| formula | symmetry | case | functional | remark | result | expt. |
|---|---|---|---|---|---|---|
| SrCaTiO$_4$ | I4mm, tetragonal | - | RPBE | - | calculated E$_{gap}$ 1.93 eV | - |
| Mn$_3$NiN | Pm-3m, cubic | - | DFT-LDA | - | cell length a 3.627 Å; D$_{calc}$ 8.268 g/cm³; average nearest-neighbor distance ⟨d$_{NN}$⟩ 1.964 Å | - |
| In$_6$Se$_5$S | - | 2D slab, +1.2% equibiaxial in-plane strain | DFT-LDA | - | strain energy per atom 2.283 meV/atom; avg. in-plane σ$_{2D}$ (tension > 0) 0.866 N/m | - |
| ordered GaSe$_{0.75}$S$_{0.25}$ | - | 2D slab | LAK | doubtful | EA 3.45 eV | - |
| Al$_3$SbAs$_2$ | Imm2, orthorhombic | - | PET-OMat-S (machine-learned potential) | - | V/N 25.6 Å^3/atom | - |
| CuSbF4 | Cmmm | at 12 GPa | GGA-PBE | doubtful | DOS within ~0.2 eV of E$_F$ 0.473 states/eV per atom | - |
| ZrTi$_5$ | P-6m2, hexagonal | at 10 GPa | WC | - | V/N 16.4 Å^3/atom | - |
| ZrTi5N4O6 | Cm | -1% biaxial strain in the (001) plane | GGA-PBE | - | V/N 12.0 Å^3/atom | - |
| L12 Fe$_3$Pt | Pm-3m, cubic | - | TPSS | - | DOS within ~0.2 eV of E$_F$ 1.056 states/eV per atom; spin polarization around the Fermi energy -50.59 %; maximum site-projected spin moment 2.637 μB | ordered moment = 2.7 μB (for Fe) |
| MgCd$_2$Zn$_2$O$_5$ | C2/m, monoclinic | - | MACE-MPA-0 (machine-learned potential) | - | Voigt–Reuss–Hill shear modulus 53.91 GPa; E$_{Hill}$ 143.6 GPa; ν$_{VRH}$ 0.332; longitudinal wave velocity of the polycrystalline aggregate 5.683 km/s; polycrystalline shear wave velocity 2.851 km/s; θ$_D$ from elastic constants 421.6 K | - |
| Zr$_3$Cl$_4$F$_2$ | - | 2D slab, uniaxial ΔL/L$_0$ = -1.5% along the in-plane direction orthogonal to a shortest lattice vector | PW91 | - | directional harmonic mean hole mass ⟨1/m$_h$*⟩⁻¹ 0.501 m₀ | - |
| CdO | - | 2D slab, constrained to the SnO lattice | MACE-MPA-0 (machine-learned potential) | - | lowest zone-center optical phonon frequency (negative if imaginary) 78.09 cm⁻¹ | - |